Calculated properties

With r2SCAN+rVV10, we obtain for hexagonal IrSeCl (P63mc, hexagonal) an average volume per atom of 21.0 Å³ per atom.
Calculations on monoclinic AuFe2F3 (C2, monoclinic) with r2SCAN+U yield an average volume per atom of 20.1 Å³ per atom.
With DFT (r2SCAN), we obtain for monoclinic FeCuKF6 (Cc, monoclinic) an average volume per atom of 15.3 Å³ per atom.
With DFT (PBE), we obtain for orthorhombic K2GeAs2 (Ibam, orthorhombic) an average volume per atom of 31.9 Å³ per atom. In the lab, it shows a volume of 30.58 Å³/atom (diffraction).
With DFT (r2SCAN), we obtain for SrGe3 (I4/mmm) an average volume per atom of 22.8 Å³ per atom.
Calculations on Cu3TaSe2S2 (Cmm2) with DFT (PBE) yield an average volume per atom of 22.4 Å³ per atom.
With DFT (PBE), we obtain for cubic silver chromium diselenide (Fd-3m, cubic) an average volume per atom of 20.0 Å³ per atom. In the lab, AgCrSe2 (R3m) shows a volume of 20.74 Å³/atom (300 K, diffraction).
With DFT (r2SCAN), we obtain for tetragonal Ir2SrSiAs (P4/nmm, tetragonal) an average volume per atom of 18.5 Å³ per atom.
With DFT (PBE), we obtain for U2NiSb4 (P-4m2) an average volume per atom of 24.3 Å³ per atom.
With DFT (r2SCAN), we obtain for NaLaRu2O6 (R32) an average volume per atom of 11.7 Å³ per atom.
With r2SCAN+rVV10, we obtain for cubic Mg3PCl3 (Pm-3m, cubic) an average volume per atom of 20.0 Å³ per atom.
Calculations on monoclinic AlLiSi2N4 (Pc, monoclinic) with hybrid DFT (HSE06) yield an average volume per atom of 9.7 Å³ per atom.
With DFT (r2SCAN), we obtain for CaHg2Al2 (I4/mmm) (no spin) an average volume per atom of 22.1 Å³ per atom.
With DFT (r2SCAN), we obtain for orthorhombic zinc imide (Pmn21, orthorhombic) an average volume per atom of 11.2 Å³ per atom.
With DFT (r2SCAN), we obtain for Y2Cu2O5 (Pnn2) an average volume per atom of 13.2 Å³ per atom. Measurements on Y2Cu2O5 (Pna21) find a volume of 13.07 Å³/atom (diffraction).
With r2SCAN+rVV10, we obtain for orthorhombic Cu2Pd3CaAs3 (Cmcm, orthorhombic) (no spin) an average volume per atom of 17.1 Å³ per atom.
Calculations on rhombohedral AlFe3O6 (R3, rhombohedral) with DFT (PBE) yield an average volume per atom of 9.8 Å³ per atom.
Calculations on tetragonal AuCsBr3 (I4/mcm, tetragonal) with r2SCAN+rVV10 yield an average volume per atom of 32.9 Å³ per atom.
With DFT (r2SCAN), we obtain for monoclinic HgCu2Te2 (P21/c, monoclinic) an average volume per atom of 24.7 Å³ per atom.
Calculations on Pb4MnO5 (P21/m) with r2SCAN+U yield an average volume per atom of 19.6 Å³ per atom.
Calculations on monoclinic BiLiO2 (Cc, monoclinic) with rev-vdW-DF2 yield an average volume per atom of 14.3 Å³ per atom. When BiLiO2 (Ibam) is measured, the volume is 14.51 Å³/atom (diffraction).
Calculations on rhombohedral InAsF6 (R-3m, rhombohedral) with hybrid DFT (HSE06) yield an average volume per atom of 16.9 Å³ per atom.
With hybrid DFT (HSE06), we obtain for orthorhombic MnK2O2 (Immm, orthorhombic) an average volume per atom of 16.4 Å³ per atom.
Calculations on orthorhombic Au4PtRhLa3 (Amm2, orthorhombic) with DFT (r2SCAN) yield an average volume per atom of 23.9 Å³ per atom.
Calculations on orthorhombic ordered SnSe0.5S0.5 (Pmn21, orthorhombic) with r2SCAN+rVV10 yield an average volume per atom of 25.9 Å³ per atom.
With DFT (PBE), we obtain for B20 GaPd an average volume per atom of 15.3 Å³ per atom. When it is measured, the volume is 14.68 Å³/atom (295 K, diffraction).
Calculations on moncheite (platinum ditelluride) with vdW-DF-cx yield an average volume per atom of 24.5 Å³ per atom. Experiment gives it a volume of 24.43 Å³/atom (diffraction).
Calculations on orthorhombic aluminum monophosphide (Cmc21, orthorhombic) with HSEsol yield an average volume per atom of 20.8 Å³ per atom.
With DFT (r2SCAN), we obtain for monoclinic ZrScEuLaO6 (P21, monoclinic) an average volume per atom of 13.5 Å³ per atom.
With DFT (r2SCAN), we obtain for Tl4Pb3P4S15 (P1) an average volume per atom of 27.7 Å³ per atom.
Calculations on tetragonal GaMnSr2O5 (P4/nmm, tetragonal) with r2SCAN+U yield an average volume per atom of 12.8 Å³ per atom. In experiments on GaMnSr2O5 (Ima2), the volume is 13.39 Å³/atom (diffraction).
Calculations on rhombohedral CdPbS2 (R-3m, rhombohedral) with DFT (r2SCAN) yield an average volume per atom of 23.4 Å³ per atom.